crystal & space group & system & theory & calculated minimum direct energy gap [eV] & experiment \\
\hline
monoclinic YLuTa$_2$O$_8$ & C2 & - & HSE06@PBE & 6.166 & - \\
tetragonal RbCaInP$_2$ & P-4m2 & +2.4% isotropic strain within the (001) plane & r²SCAN+D3(BJ) & 1.113 & - \\
orthorhombic TiSi$_2$O$_6$ & C222 & -2% isotropic strain within the (001) plane & r²SCAN0 & 7.064 & - \\
rock-salt MgTe & - & - & r²SCAN & 2.829 & MgTe (F-43m): band gap = 3.5 eV (quoted in the Experimental column of Table 1) \\
tetragonal NbNO & I4$_1$md & - & GW (G0W0@PBE) & 2.192 & NbNO (P21/c): band gap = 2.1 eV (film) \\
Sr2ZrSnO6 & I4/m & -0.75% biaxial strain in the (001) plane & HSE06@PBE & 6.120 & - \\
GaN & - & - & PBE & 1.711 & band gap = 3.42 eV (wurtzite) \\
rhombohedral BaTiO$_3$ & - & sheared by +1.5% between the [0001] and [11-20] axes & PBEsol0 & 5.159 & unstrained BaTiO3 (tetragonal, P4mm): smallest direct gap = 3.13 eV (single crystal, 298 K, from k^2 extrapolation, optical absorption edge) \\
LaYAl2O6 & I-42m & - & PBEsol & 3.619 & - \\
cubic NbCoSn & F-43m & +0.75% isotropic strain within the (001) plane & GW (G0W0@PBE) & 1.575 & - \\
CoF2 & P42/mnm & -4.5% biaxial strain in the (001) plane & PBE & 0.512 & - \\
monoclinic ordered Ge$_{0.5}$Si$_{0.5}$O$_2$ & Cc & +2% isotropic strain within the (100) plane & HSE06@PBE & 6.592 & - \\
PbGeBr6 & P312 & - & LDA & 1.081 & - \\
orthorhombic ordered Hf$_{0.5}$Ti$_{0.5}$O$_2$ & Pmmm & sheared by +6.75% between the [100] and [001] axes & r²SCAN & 2.278 & - \\
Sn3SSeTe & P3m1 & on the lattice of Pb3SSeTe & AM05 & 0.282 & - \\
Al2S2Te & I41md & - & LDA & 2.748 & - \\
trigonal InGa$_2$Al$_3$N$_6$ & P3m1 & - & r²SCAN & 1.580 & - \\
tetragonal ZrO$_2$ & P4$_2$/nmc & +2% isotropic strain within the (001) plane & vdW-DF-cx & 3.609 & ZrO2 (tetragonal, P42/nmc): smallest direct gap = 5.87 eV (film, nanostructure, 5 nm layers in Al2O3 nanolaminate, Al2O3 absorption subtracted, optical transmission and reflection) \\
rhombohedral ordered Si$_{0.5}$Ge$_{0.5}$ & R3m & biaxially strained by +1% in the (0001) plane, cell otherwise fixed & PBE0 & 1.667 & - \\
antifluorite K$_2$Se & - & - & HSE06 & 2.989 & - \\
triclinic Tl$_2$SiSe$_3$ & P-1 & - & HSE06 & 2.208 & - \\
tetragonal KNa$_2$AsO$_4$ & I-42m & - & PBEsol & 3.873 & - \\
cubic ZnS & - & sheared by +3.6% between the [001] and [110] axes & GW (G0W0@PBE) & 3.250 & unstrained ZnS (zincblende, F-43m): band gap = 3.7 eV (300 K) \\
orthorhombic ordered Sn$_{0.5}$Ge$_{0.5}$Se & Pmc2$_1$ & - & r²SCAN+rVV10 & 1.145 & - \\
tetragonal Na$_3$VO$_4$ & I-42m & - & LDA & 4.111 & - \\
Ge3Hf3N8 & Pm & - & HSE03 & 2.640 & - \\
Ge2Ga2O5 & P-3m1 & - & HSE06 & 1.841 & - \\
orthorhombic BaSrHfTiO$_6$ & Pmmm & -1% [001] uniaxial strain & PBE0+D3(BJ) & 4.777 & - \\
Ge2SiN4 & Cc & +2.25% shear strain between [010] and [001] & HSE06@PBE & 4.260 & - \\
monoclinic ordered Sc$_{0.75}$Ga$_{0.25}$N & Pm & - & HSE06 & 2.388 & - \\
hexagonal Na$_6$PBi & P-6m2 & +0.75% isotropic strain within the (0001) plane & PBEsol0 & 0.969 & - \\
tetragonal ordered Mg$_{0.5}$Zn$_{0.5}$O & P4/mmm & biaxially strained by +1.5% in the (001) plane, cell otherwise fixed & WC & 2.539 & Mg0.5Zn0.5O (alloy, P63mc): band gap = 4.5 eV (film) \\